{"compound": "ordered Ga0.25Al0.75N", "space_group": "Cm, monoclinic", "system": "P3m1 order", "method": "LDA", "calculated band gap E_g [eV]": 3.50, "lab value": "Ga0.25Al0.75N (alloy, wurtzite, P63mc): band gap = 5.25 eV (film, 300 K, deep-UV photoluminescence)"}
{"compound": "PbSnS2", "space_group": "P-1, triclinic", "method": "HSE06@PBE", "calculated band gap E_g [eV]": 1.60, "lab value": "PbSnS2 (Pnma): optical gap = 1.05 eV"}
{"compound": "ordered Mg0.5Zn0.5O", "space_group": "Cm, monoclinic", "method": "PBEsol", "total (electronic + ionic) dielectric constant": 7.6}
{"compound": "La2Co3", "space_group": "Cmce, orthorhombic", "system": "+1% biaxial strain in the (001) plane", "method": "PBE", "volume [A^3/atom]": 19.2, "lab value": "unstrained La2Co3 (Cmce): volume = 19.59 Å³/atom (diffraction)"}